Computed values

According to r²SCAN, Hf3TiNb2N6 in C2/m (-1.5% uniaxial strain along [001]) has a lattice parameter a of 13.74 Å, a unit cell dimension b of 3.166 Å, a cell parameter along the c axis of 6.192 Å, a calculated density of 10.83 g/cm^3, a nearest-neighbor distance averaged over all atoms of 2.186 Å and a smallest first-neighbour distance of hafnium of 2.155 Å. According to GGA-PBE, a 2D sheet of Zn3GeSSe2Te has an electron affinity (EA) of 3.65 eV. Experimentally, YC2 (I4/mmm) has a volume of 13.95 Å³/atom (diffraction). According to GGA-PBEsol, YC2 in P6/mmm, No. 191 has an average volume per atom of 9.6 Å³/atom. In the lab, Au (Fm-3m) at ambient pressure shows a volume of 16.88 Å³/atom (293 K, diffraction). According to PBE+D3(BJ), Au in Fm-3m, No. 225 (at 16 gigapascals) has an average volume per atom of 16.2 Å³/atom. When NiSe (phase not stated) is measured, the formation enthalpy is -14.7 kcal/mol, or -0.319 eV/atom (precipitated). According to SevenNet-l3i5 (machine-learned potential), sederholmite (NiSe) (remark: doubtful: it includes the strain energy of another functional's geometry) has an E_f of -0.24 eV/atom. At the LDA level, GaAlO3 in Cm (remark: doubtful: it includes the strain energy of another functional's geometry) shows an E_f of -2.83 eV/atom. As measured, HgTe (F-43m) has a shear modulus of 14.7 GPa, a Young's modulus of 39.4 GPa (290 K, Hill average from single-crystal stiffnesses), a C11 of 53.6 GPa (zinc blende, 300 K), a C12 of 38.1 GPa (zincblende, 290 K), a C44 of 21.1 GPa (single crystal) and a Poisson's ratio of 0.344 (isotropic average of measured elastic constants). At the revPBE+D3(BJ) level, HgTe in F-43m, No. 216 shows a shear modulus (VRH average) of 10.77 GPa, an aggregate Young's modulus Y (VRH) of 29.71 GPa, a c11 of 48.43 GPa, a c12 of 37.42 GPa, a c44 of 16.83 GPa and a ν_VRH of 0.380. In the lab, unstrained SrRuO3 (Pnma) shows a band gap of 0 eV (a metal, no gap). At the GGA-PBE level, tetragonal perovskite SrRuO3 in I4/mcm, No. 140 ((001) in-plane biaxial strain of +2.4%, no out-of-plane cell relaxation) shows a computed band gap of 0.00 eV.